Compound	Space group	System	measured	Functional	Remark	Result
CdNa2GeS4	I-42m, No. 121	-	-	vdW-DF3-opt1	-	mh* (harmonic average over directions) 1.107 mₑ
Nb5Ni	P4/mmm	-	-	HSE06	-	bulk modulus B0 186 GPa
β-Mg2P2O7	C2/m, No. 12	-	-	HSE06	-	calculated energy gap 7.5 eV
SiGe3	R3m, No. 160	-	-	GFN1-xTB (tight binding)	-	lowest ω_opt(Γ) (< 0 if imaginary) 46.67 1/cm
metacinnabar (HgS)	-	-0.5% uniaxial strain along [001]	unstrained HgS (F-43m): volume 25.05 Å³/atom (diffraction)	HSE06	-	volume per atom 26 Å³ per atom
HfSc2CaO6	R-3, No. 148	-	-	r²SCAN	-	electron band mass 1.54 mₑ
8H-SiC	-	-1.5% uniaxial strain along [0001]	unstrained SiC (8-layer polytype, P63mc): volume 10.34 Å³/atom (diffraction)	PBEsol	-	volume per atom 10 Å³ per atom
SrPtF	R-3m	-	-	BLYP	doubtful: it includes the strain energy of another functional's geometry	ΔHf -2.5 eV atom⁻¹
EuSi2	I4/mmm, No. 139	-	-	HSE12s	-	calculated energy gap 0.0 eV
Mn2EuSb2	P-3m1, No. 164	-	-	r²SCAN	not the ground state; doubtful; without LO-TO splitting	highest phonon wavenumber at q = 0 (without LO–TO splitting) 177 1/cm
In2ZnS2Se2	P1, No. 1	-	-	PBEsol	doubtful	average high-frequency dielectric constant 7.313; n_avg (long-wavelength limit, mean over directions) 2.704
CaCu4Zn2	I4/mmm	-	-	MACE-MPA-0 (machine-learned potential)	-	lowest ω_opt(Γ) (< 0 if imaginary) 87.97 1/cm